Ag₃F₆I₂U [C2/m, monoclinic]; r2SCAN+U; volume per atom 22.3 Å3/atom
PdSi₃Y₄ [Pmm2, orthorhombic]; DFT (r2SCAN); net magnetization 0.017 T; P(EF) 6 %
La2ZnPdO6 [R-3]; DFT (r2SCAN); density of states effective mass for electrons 3.1 m₀; NC (300 K) 1.4e+20 cm⁻³; splitting between the lowest and second-lowest conduction bands 1.12 eV; mh* 3.0 m₀; hole density-of-states effective mass 6.1 m₀; effective DOS Nv (T = 300 K) 3.8e+20 cm⁻³
LiNbS₄Tl₂ [Fddd, orthorhombic]; hybrid DFT (HSE06); calculated VBM–CBM gap 2.82 eV
Cl₅Sn₂Tl [I4/mcm, tetragonal]; r2SCAN+rVV10; me* 0.62 m₀
O₃Sr₂Zn [Immm, orthorhombic]; r2SCAN shifted to the HSE06 gap; long-wavelength refractive index 1.94; high-frequency dielectric constant 3.78; real refractive index (589 nm) 2.00; Δn (long-wavelength limit) 0.087; birefringence Δn at 589 nm 0.112; direct optical absorption onset E_onset at 1 μm⁻¹ 3.55 eV
Li₂Sb [P-62c, hexagonal]; DFT (r2SCAN); enthalpy of formation -0.67 eV/atom
Cu₃Mn₂Pt₄ [C2/m, monoclinic]; DFT (r2SCAN); stiffness coefficient c11 286 GPa; stiffness coefficient c12 158 GPa; stiffness coefficient c13 126 GPa; stiffness coefficient c22 251 GPa; stiffness coefficient c23 161 GPa; stiffness coefficient c33 274 GPa
PrPtSi [I41md]; DFT (r2SCAN); average volume of praseodymium atoms by Bader partitioning 20.0 Å³; average volume of platinum atoms by Bader partitioning 27.2 Å³; average volume of silicon atoms by Bader partitioning 17.8 Å³
BaCaCl₆Na₂ [R3, rhombohedral]; r2SCAN+rVV10; electric field gradient (EFG) Vzz at barium nuclei 6.07 ×10²¹ V/m²; EFG asymmetry (Ba) 0.00; absolute value of the nuclear quadrupole coupling constant of barium 34.7 MHz; highest ν_NQR(Ba) 17.3 MHz; electric field gradient (EFG) Vzz at calcium nuclei 0.30 ×10²¹ V/m²; EFG asymmetry (Ca) 0.00
AuLaSi [Immm, orthorhombic]; DFT (r2SCAN); average partial charge on lanthanum by Bader partitioning 1.64 e; average partial charge on gold by Bader partitioning -1.22 e; average partial charge on silicon by Bader partitioning -0.42 e
Ag₄AuBa₁₀ [R-3m, rhombohedral]; DFT (r2SCAN); magnetization M 0.05 Bohr magnetons per atom
MgPd₆Pt₅ [Cmmm, orthorhombic]; DFT (r2SCAN); closest Pd–Pt contact distance 2.72 Å; closest Mg–Pd contact distance 2.75 Å; shortest Pt–Pt bond length 2.76 Å
copper tungstate [P2₁/c, monoclinic]; DFT (r2SCAN); volume per atom 11.0 Å3/atom; vs observed: CuWO4 (P-1): volume 11.02 Å³/atom (diffraction)
YScAu4 [P4/mmm]; DFT (r2SCAN); color coordinate L* 77; a* (CIELAB colour) 1; b* coordinate in CIELAB colour space 5; CIELAB chroma C* 5
As₂MnNi₇Te₂ [I4/mmm, tetragonal]; DFT (r2SCAN); average partial charge on manganese by Bader partitioning 0.70 e; average partial charge on nickel by Bader partitioning -0.06 e; average partial charge on arsenic by Bader partitioning -0.13 e; average partial charge on tellurium by Bader partitioning -0.01 e
Hf₂TiZn₃ [P4/mmm, tetragonal]; DFT (r2SCAN); volume-specific absorption cross-section σ_abs/V of a small sphere in H₂O (400–700 nm) 14 μm²/μm³; volume-specific absorption cross-section σ_abs/V of a small sphere in H₂O (700–1350 nm) 3.9 μm²/μm³
CrFeLa₂O₆ [P2₁/c, monoclinic]; r2SCAN+U; enthalpy of formation -3.01 eV/atom
F₃FrPb [R3c, rhombohedral]; DFT (r2SCAN); me* 0.81 m₀
BaINiO₆ [P312, trigonal]; DFT (r2SCAN); in-plane (ab) hole effective mass 4.3 m₀; hole effective mass along the c axis 12 m₀
Ag₂CuGa₈ [Immm, orthorhombic]; DFT (r2SCAN); Im ε_inter at ħω = 0.5 eV 111; Im ε_inter at ħω = 0.75 eV 101; Im ε_inter at ħω = 1 eV 85; Im ε_inter at ħω = 1.25 eV 61; Im ε_inter at ħω = 1.5 eV 49; Im ε_inter at ħω = 2 eV 28
F₆K₃Sm [P2₁/c, monoclinic]; DFT (r2SCAN) (remark: 4f levels left out); energy above hull (E_hull) 50 meV/atom; mass per unit volume 3.33 g/cc
Ag₂Mg₃Y₂ [C2/m, monoclinic]; DFT (r2SCAN); enthalpy of formation -0.20 eV/atom
EuPd₃ [Pm-3m, cubic]; DFT (r2SCAN); λ at the reflectance dip 460 nm; R at the reflectance dip 38 %